Crystal  Space group  Case  measured  Theory  Remark  Result
α-tin(II) sulfide  Pnma, orthorhombic  -2.25% uniaxial strain along [010]  -  r2SCAN  without LO-TO splitting  highest optical phonon frequency at Γ 297 cm^-1
CsMg4Bi3  P4/mmm, tetragonal  -  -  MACE-MPA-0 (machine-learned potential)  -  isotropic shear modulus μ (Hill approximation) 11.05 GPa; isotropic Young's modulus in the Voigt–Reuss–Hill (VRH) scheme 28.17 GPa; single-crystal elastic constant C11 42.93 GPa; single-crystal elastic constant C12 14.43 GPa; single-crystal elastic constant C13 13.65 GPa; single-crystal elastic constant C33 24.97 GPa
silver dicyanamide  Pnma, orthorhombic  -  volume 14.53 Å³/atom (diffraction)  r2SCAN  -  volume per atom 14.7 A^3/atom
Ca2InGaN2  P4mm, tetragonal  at 3 GPa  -  r2SCAN-L  -  volume per atom 16.5 A^3/atom
HgZn3S2Se2  Pm, monoclinic  +1% uniaxial strain along [100]  -  HSE06  -  lowest optical-branch frequency at the BZ center (negative for an imaginary mode) 35.19 cm^-1
InGa5ScSb7  R3m  -  -  HSE06  -  theoretical direct band gap 0.678 eV; harmonic average of the effective mass of holes over crystal directions 0.189 m_e
NbPd2  Immm  -3% biaxial strain in the (100) plane  -  OFR2  -  theoretical bandgap 0.00 eV
Cd4ZnSe5  I-4m2  -  -  HSE06  -  theoretical bandgap 1.61 eV
LaScSi  P4/nmm  -  -  rev-vdW-DF2  -  density of states within about 0.2 eV of the Fermi energy 1.527 states/eV per atom
NbWS4  P2/m, monoclinic  -  -  rVV10  -  volume per atom 19.4 A^3/atom
K2ZnSe2  Ibam, orthorhombic  on the lattice of K2ZnTe2  -  r2SCAN  without LO-TO splitting  highest optical phonon frequency at Γ 194 cm^-1
LiCu2VSe4  P-42m  -  -  PBEsol  -  isotropic shear modulus μ (Hill approximation) 10.43 GPa; isotropic Young's modulus in the Voigt–Reuss–Hill (VRH) scheme 27.34 GPa; single-crystal elastic constant C11 71.09 GPa; single-crystal elastic constant C12 15.49 GPa; single-crystal elastic constant C13 6.75 GPa
Al2AsSb  P3m1, trigonal  at 1.5 GPa  -  AM05  -  volume per atom 25.5 A^3/atom
PdCu2  C2/m, monoclinic  +2.4% uniaxial strain along [100]  -  MEAM (force field)  -  lowest optical-branch frequency at the BZ center (negative for an imaginary mode) 108.1 cm^-1
MgHgTe2  P3m1, trigonal  -  -  r2SCAN+rVV10  -  electron band mass 0.06 m_e
zirconium(IV) nitride  R-3m, rhombohedral  -  Zr3N4 (cubic Th3P4 type, I-43d): band gap 1.6 eV (direct; spectroscopy combined with theory, soft X-ray spectroscopy)  HSE06  -  theoretical direct band gap 2.085 eV
Mg2CoSn  P63/mmc  +2% uniaxial strain along [11-20], other dimensions held  -  SevenNet-0 (machine-learned potential)  -  lowest optical-branch frequency at the BZ center (negative for an imaginary mode) 78.15 cm^-1
MoNb4CN4  P3m1, trigonal  -  -  r2SCAN  -  ρab (phonon-limited, 300 K) 34.22 μΩ-cm; ρph(300 K) along c 851.6 μΩ-cm; λe-ph 0.322; mean free path of electrons at room temperature 5.329 nm
PtCd2  Cmcm, orthorhombic  -  -  PBEsol  -  density of states within about 0.2 eV of the Fermi energy 0.332 states/eV per atom; isotropic shear modulus μ (Hill approximation) 33.77 GPa; isotropic Young's modulus in the Voigt–Reuss–Hill (VRH) scheme 93.08 GPa; directionally averaged bare plasma frequency 7.018 eV; mean ρ0 × λ over crystal directions 10.35 10⁻¹⁶ Ω m²; Poisson's ratio (Hill) 0.378
In2AlGaTe4  I-42m, tetragonal  -  -  evGW0@r2SCAN  -  theoretical bandgap 0.54 eV
GeBiTe3  R-3  on the lattice of SiBiTe3  -  HSE06+D3(BJ)  without LO-TO splitting  highest optical phonon frequency at Γ 301 cm^-1
MgZrAuAg  F-43m, cubic  -  -  HISS+SOC  -  theoretical bandgap 0.00 eV
Co3Si  P63/mmc  -2.4% uniaxial strain along [0001]  unstrained Co3Si (P63/mmc): a = 4.98, c = 4.07 Å (powder)  r2SCAN  -  length of lattice vector a 4.922 Å; length of lattice vector c 3.815 Å; calculated density 8.502 g/cm3; mean nearest-neighbour distance 2.378 Å; minimum distance from Co to its nearest neighbors 2.378 Å; maximum distance from Co to its first-shell neighbors 2.462 Å
Au5Ni  P4/mmm  -  -  PBEsol  -  volume per atom 15.9 A^3/atom